Calculated properties

Sc3 Zn1 [I4/mmm] was studied in OFR2, where its atomic volume equals 21 Å3/atom. Sn4SiGe3 [R3m] was studied in PBEsol, where its electronic DOS in a window of about ±0.2 eV centered on the Fermi energy equals 0.135 states/eV per atom. Within HSE06, Cu1 F3 [R-3c] (under biaxial strain of +1.2% in the (10-10) plane) is found to have an atomic volume of 12 Å3/atom. Within r²SCAN, P2 Ru2 Ti1 [I4/mmm] is found to have a ρ × λ parallel to the c axis of 9.363 10⁻¹⁶ Ω m². Within r²SCAN, Al2 Cu2 Pd1 Pt1 Ti2 [P-4m2] is found to have a room-temperature resistivity of 79 μΩ cm. Experiment gives CF4 (C2/c) at ambient pressure a volume of 13.32 Å³/atom (diffraction). Within HSE06+D3, CF4 phase II (P = 2 GPa) (remark: doubtful: the pseudopotential, basis or grid may have caused an error) is found to have an atomic volume of 11 Å3/atom. Co1 Ni2 Pt1 Si2 [P4mm] (with the lattice vectors of PtPdNi2Si2) was studied in rev-vdW-DF2, where its total magnetic moment per atom equals 0.0 μB/atom. Within r²SCAN, Hg1 Sn1 Sr1 [P63mc] (uniaxial strain ∥ [0001]: -2%) is found to have a mean strain normal to the load axis of 0.444 %. Within rVV10, Br2 Se2 Zr1 [C2/m] (under biaxial strain of -3.6% in the (001) plane) is found to have an elastic strain energy of 21.05 meV atom⁻¹ and an average in-plane stress (tensile positive) of -3.543 GPa. In the lab, Mg1 S1 (Fm-3m) shows a highest zone-centre phonon of 240 cm⁻¹ (infrared spectroscopy). Mg1 S1 [F-43m] was studied in SOGGA11 (remark: without LO-TO splitting), where its maximum zone-center phonon frequency (no LO-TO splitting) equals 313 cm⁻¹. Au1 F1 O2 Sr2 [R-3m] was studied in PET-OMAD-S (machine-learned potential), where its lowest q = 0 optical phonon frequency ν_opt (minus sign if imaginary) equals 57.22 cm⁻¹. Ag1 Cu2 Ga1 [P4/mmm] (with the lattice vectors of RhCu2Ga) was studied in HSE06, where its calculated Eg equals 0.0 eV. Ge1 Mn2 [P63/mmc] (under biaxial strain of +1% in the (0001) plane) was studied in rev-vdW-DF2, where its electronic DOS in a window of about ±0.2 eV centered on the Fermi energy equals 0.957 states/eV per atom, its spin polarization near EF equals -16.72 %, its largest local spin magnetic moment μ_spin equals 2.316 μB, its elastic strain energy equals 2.857 meV atom⁻¹ and its average in-plane stress (tensile positive) equals 3.950 GPa. In2 N4 Sc1 Y1 [P-42m] was studied in optB86b-vdW, where its atomic volume equals 16 Å3/atom. ZnAu [R-3m] (1 + 1 superlattice) was studied in r²SCAN, where its electronic DOS in a window of about ±0.4 eV centered on the Fermi energy equals 0.286 states/eV per atom, its polarization-averaged intraband plasma energy equals 8.703 eV, its in-plane Drude plasma frequency equals 8.188 eV, its c-axis Drude plasma frequency equals 9.652 eV, its direction-averaged resistivity scaling figure of merit (ρ0λ) equals 8.516 10⁻¹⁶ Ω m² and its in-plane ρλ product equals 8.672 10⁻¹⁶ Ω m². When Ru1 W1 (phase not stated) is measured, the band gap is 0 eV (a metal, no gap). Within LDA, Ru1 W1 [Pm-3m] is found to have a calculated Eg of 0.0 eV. Within LDA, Sc3Ru2Cu [P4/mmm] (on the lattice of Ti3Ru2Cu) is found to have a calculated Eg of 0.0 eV. Within r²SCAN+D3(BJ)-ATM, Sr3W2O9 [R-3m] is found to have an atomic volume of 13 Å3/atom. Ba1 O6 Ta2 [P-31m] was studied in BLYP, where its elastic stiffness constant C13 equals 52.56 GPa, its elastic stiffness constant C33 equals 92.88 GPa, its elastic stiffness constant C44 equals 29.53 GPa, its Poisson's ratio (Voigt–Reuss–Hill average) equals 0.323, its longitudinal wave velocity of the polycrystalline aggregate equals 4.628 km s⁻¹ and its polycrystalline shear wave velocity equals 2.368 km s⁻¹. Within PBEsol, Co2 Sb2 Ta1 V1 [P-4m2] is found to have an atomic volume of 17 Å3/atom. Ba2 O6 Pb1 Ti1 [Fm-3m] was studied in r²SCAN, where its unit-cell edge length a equals 8.268 angstrom, its ρ equals 7.352 g cm⁻³ and its average nearest-neighbor distance equals 2.181 angstrom. Ca1 O8 S1 Zr2 [Cmmm] was studied in MACE-MPA-0 (machine-learned potential), where its atomic volume equals 12 Å3/atom. ordered Al0.5In0.5N [P-4m2] was studied in LDA, where its ΔH_mix relative to AlN (F-43m) and InN (F-43m) equals 52.64 meV atom⁻¹. Rh3 Ru1 [P-6m2] was studied in PBEsol+DMFT, where its calculated Eg equals 0.0 eV.